{"formula": "hexagonal ZnMg5O6", "sg": "P-6m2", "case": "-1% (11-20) biaxial strain", "xc": "PET-OMAD-S (machine-learned potential)", "mean atomic volume [A^3/atom]": 11.1}
{"formula": "rhombohedral SnSrTe2", "sg": "R-3m", "xc": "r²SCAN", "mean atomic volume [A^3/atom]": 35.5}
{"formula": "hexagonal MoCaN2", "sg": "P63/mmc", "xc": "optPBE-vdW", "mean atomic volume [A^3/atom]": 11.5}
{"formula": "monoclinic NiCu2Pt6Co3", "sg": "C2/m", "xc": "PBEsol", "mean atomic volume [A^3/atom]": 13.2}
{"formula": "orthorhombic Pd2Lu2Ge", "sg": "Immm", "xc": "r²SCAN", "mean atomic volume [A^3/atom]": 19.5}
{"formula": "TaNbCu3Ag3", "sg": "P4mm", "xc": "r²SCAN", "mean atomic volume [A^3/atom]": 15.1}
{"formula": "tetragonal Bi4AgNi", "sg": "P4/mmm", "xc": "OFR2", "mean atomic volume [A^3/atom]": 25.9}
{"formula": "delafossite CuLaO2", "sg": "R-3m", "case": "+1.2% (0001) biaxial strain", "xc": "SCAN+rVV10", "mean atomic volume [A^3/atom]": 18.1, "lab value": "unstrained CuLaO2 (R-3m): volume 18.10 Å³/atom (diffraction)"}
{"formula": "monoclinic AlInTe3", "sg": "C2/m", "xc": "LDA", "mean atomic volume [A^3/atom]": 31.0}
{"formula": "ScAgGa", "sg": "Cmcm", "xc": "PBEsol", "mean atomic volume [A^3/atom]": 17.9}
{"formula": "monoclinic Ga2Tl2S2TeSe", "sg": "Pm", "xc": "r²SCAN", "remark": "doubtful: it relaxed to a cell whose proportions differ from the given one's by over 8%", "mean atomic volume [A^3/atom]": 26.7}
{"formula": "orthorhombic Ti6O", "sg": "Cmmm", "xc": "PBEsol+U", "mean atomic volume [A^3/atom]": 15.4, "lab value": "Ti6O (P-31m): volume 15.43 Å³/atom (diffraction)"}
{"formula": "zinc-blende cadmium selenide", "case": "+1.2% (110) biaxial strain", "xc": "Stillinger-Weber (force field)", "mean atomic volume [A^3/atom]": 28.1, "lab value": "unstrained CdSe (P63mc): volume 28.05 Å³/atom (diffraction)"}
{"formula": "CrMoIr8", "sg": "P4/m", "xc": "PET-OMat-S (machine-learned potential)", "mean atomic volume [A^3/atom]": 14.3}
{"formula": "tetragonal Ge2N2O", "sg": "I4/mmm", "xc": "LDA", "mean atomic volume [A^3/atom]": 13.1, "lab value": "Ge2N2O (Cmc21): volume 13.68 Å³/atom (diffraction)"}
{"formula": "cubic Sc3Ge", "sg": "Pm-3m", "xc": "TPSS", "mean atomic volume [A^3/atom]": 19.9}